DFT results

Ti7F27 in C2/m was studied in r2SCAN+U, where its magnetic moment equals 0.00 μB/atom.

ordered Cs0.5Na0.5FeO2 in R-3 was studied in r2SCAN+U, where its largest atomic moment equals 3.70 μB, its magnetisation equals 0.00 T and its lead of parallel spins over the best other order equals -319 meV per magnetic atom.

Within r2SCAN+U, NiCrF6 in R-3 is found to have a largest atomic moment of 1.77 μB, a magnetisation of 0.00 T and a lead of parallel spins over the best other order of -14.8 meV per magnetic atom.

K2TlReO6 in Fm-3m was studied in HSE06, where its calculated least direct gap equals 2.87 eV.

CuTa3S6 in P63/mcm was studied in r2SCAN+rVV10, where its volume equals 17.5 Å³/atom.

LiZr2Tc in Fm-3m was studied in r2SCAN, where its volume equals 18.0 Å³/atom.

LiLa2VO6 in P21/c was studied in r2SCAN, where its density equals 6.13 g/cm³ and its cohesive energy equals 6.31 eV/atom.

YB in R-3m was studied in r2SCAN+rVV10, where its volume equals 17.1 Å³/atom.

Within HSEsol, RaBaTi2Se6 in P3m1 is found to have a magnetic moment of 0.00 μB/atom.

CeFe2B2C in I4/mmm (non-spin-polarized) was studied in r2SCAN, where its shear modulus equals 61 GPa and its Young's modulus equals 166 GPa.

Within r2SCAN, BaMg2(BO3)2 in Fddd is found to have a formation energy of -2.87 eV/atom.

Li8AlAs in R-3m was studied in PBE, where its volume equals 16.2 Å³/atom.

Within HSE06, BaCuSF in Cmcm is found to have a calculated band gap of 2.32 eV. As measured, BaCuSF (P4/nmm) has a band gap of 3.2 eV (optical measurement).

BaLa2Cr2TiO9 in P-3m1 was studied in r2SCAN+U, where its formation energy equals -3.23 eV/atom.

Cs3Au2I in Cmmm was studied in r2SCAN, where its volume equals 42.8 Å³/atom.

PbC6ClF in P-1 was studied in r2SCAN+rVV10, where its volume equals 14.2 Å³/atom.